ordered Zr0.25Ti0.75 [Cmcm]; HSE12s; calculated band gap: 0.00 eV [expt.: Zr0.25Ti0.75 (alloy, α (hcp), P63/mmc): band gap = 0 eV (a metal, no gap)]
ordered Hf0.5Zr0.5SeTe [Pm]; r2SCAN; calculated band gap: 0.00 eV
ordered GeS0.5Te0.5 [Pmn21]; DSH; calculated band gap: 0.76 eV
Ga3N2As [Imm2]; HSE12 (remark: doubtful); calculated band gap: 0.35 eV
AlBeSiPN2 [Cc]; evGW0@r²SCAN; calculated band gap: 2.72 eV
Tl2SBr5Cl [I4mm]; r2SCAN; calculated band gap: 1.59 eV
Hg2ZnAu6Pt3 [Cmm2], -1% biaxial strain in the (100) plane; HSE06; calculated band gap: 0.00 eV
Ni2TaSi2 [I4/mmm]; LDA; calculated band gap: 0.00 eV
In5ZnY [P4/mmm]; HSE06; calculated band gap: 0.00 eV
Cd2MgSe2Te [Immm]; PBEsol; calculated band gap: 0.00 eV
LaLiS2 [P-3m1]; HSE06; calculated band gap: 3.09 eV
MoCaO4 [Cmcm]; MN12-SX; calculated band gap: 5.51 eV [expt.: MoCaO4 (tetragonal scheelite, I41/a): band gap = 3.79 eV (powder, UV-vis diffuse reflectance)]